Simulation summary

* tetragonal MnMoAl in P4/nmm: r2SCAN (remark: without LO-TO splitting) top zone-centre optical mode 358 cm^-1
* Cs4TlI4Cl in I4, +1.6% uniaxial strain along [100]: PET-OMAD-S (machine-learned potential) (remark: without LO-TO splitting) top zone-centre optical mode 113 cm^-1
* cubic MnZrF$_6$ in Fm-3m, -1% equibiaxial strain in (001): HSE06+BSE electron–hole binding energy of the lowest direct excitonic state 1.826 eV, n$_{BSE}$(589 nm) 1.446
* triclinic Mg$_5$ZnS$_2$Se$_2$Te$_2$ in P1: rMS-RPBEl (remark: doubtful: it includes the strain energy of another functional's geometry) alloy formation enthalpy from the Cm parent compounds Zn$_3$SSeTe and Mg$_3$SSeTe 16.87 meV atom⁻¹
* tetragonal VGeAs in I4mm: PBEsol+DMFT largest persistent d-electron local moment in the paramagnet 0.227 μB, max. instantaneous d moment 1.888 μB, quasiparticle mass enhancement 1.258
* monoclinic CaInO$_2$Br in C2/m: r2SCAN calculated direct gap E$_g$,dir 3.477 eV
* cubic AgZnSn in F-43m: rev-vdW-DF2 calculated band-gap energy 0.00 eV
* Cs2NaSbSe4 in I-42m: PBEsol bulk modulus K 15 GPa
* Ti2FeIr2PdAl2 in P-4m2, -1% biaxial strain in the (001) plane: SevenNet-l3i5 (machine-learned potential) volume per atom 14.2 Å³ per atom
* As4Se3 in R-3m, at 6 GPa: rVV10 lowest zone-centre optic mode frequency (negative when imaginary) 48.70 cm^-1
* tetragonal Nb$_2$Co in I4/mmm: HSE06 magnetic moment 0.53 μB/atom
* orthorhombic KInS in Cmcm: r2SCAN volume per atom 29.7 Å³ per atom
* monoclinic Mg$_3$VO$_4$ in P2/c, (100) in-plane biaxial strain of -3.6%, no out-of-plane cell relaxation: PBEsol lowest zone-centre optic mode frequency (negative when imaginary) 120.7 cm^-1
* ilmenite-type MgGeO$_3$ in R-3, [0001] axis strained uniaxially by -0.5%: PET-OMat-S (machine-learned potential) average κ$_L$ at 300 K 12.29 W m-1 K-1, in-plane (⊥ c) lattice thermal conductivity at 300 K 13.23 W m-1 K-1, lattice thermal conductivity parallel to c (300 K) 10.40 W m-1 K-1, average κ$_L$ at 300 K (isotopically pure) 12.58 W m-1 K-1
* trigonal Li$_2$BaSrAs$_2$ in P-3m1: PBEsol (remark: doubtful) one-third of the trace of the high-frequency dielectric tensor 9.645, polarization-averaged long-wavelength refractive index 3.106
* CaFI in P4/nmm: LDA (remark: doubtful) hole effective mass (harmonic mean over directions) 0.776 m_0
* h-BN: r2SCAN+rVV10 volume per atom 8.8 Å³ per atom; vs lab value: volume = 9.04 Å³/atom (diffraction)
* GaAl4N5 in Imm2: r2SCAN (remark: doubtful) electron band mass 0.38 m_0
* Li2CdI4 in C2/m: GW (G0W0@r2SCAN) calculated band-gap energy 4.05 eV
* MgHgTeSe in Cm: PBEsol heat of formation -0.60 eV atom⁻¹
* tetragonal Rb$_4$TlBr$_5$ in I4: HSE06 elastic modulus C$_{44}$ 4.14 GPa, highest Gamma-point phonon wavenumber of the calculated cell 87.08 cm^-1, Poisson's ratio (Hill) 0.286, aggregate compressional wave velocity V$_P$ 2.418 km/s, isotropic aggregate V$_S$ 1.325 km/s, Debye temperature from elastic constants 126.9 K
* monoclinic CsRbLiBi in P2$_1$/m: PBEsol (remark: doubtful) static relative permittivity 12.8
* Ru2Cu2Co in Immm, on the lattice of Ru2Rh2Co: LDA N(E) within ~0.2 eV of E$_F$ 1.341 states/eV per atom, spin polarisation of the electronic states near the Fermi level -10.71 %, largest on-site spin moment 0.940 μB
* trigonal BaSi$_2$ in P-3m1, [11-20] axis strained uniaxially by -1.6%: LDA+SOC calculated band-gap energy 0.00 eV; vs lab value: unstrained BaSi2 (Pnma): band gap = 1.3 eV